TiSn2NbSe8 (P3m1) (-3% biaxial strain in the (0001) plane) was studied in r2SCAN+D3(BJ), where its volume equals 23 Å³ per atom.

Within SevenNet-0 (machine-learned potential), In1 Mn1 Rh2 (P4/mmm) is found to have a volume of 16 Å³ per atom.

Within r2SCAN+rVV10, HgMoO4 (I41/a) is found to have a volume of 13 Å³ per atom. In experiments on HgMoO4 (C2/c), the volume is 13.58 Å³/atom (diffraction).

Within PET-OMAD-S+D3(BJ) (machine-learned potential), In3 S4 Sb1 Te2 (Cm) (uniaxial strain ∥ [001]: -1.6%) is found to have a volume of 29 Å³ per atom.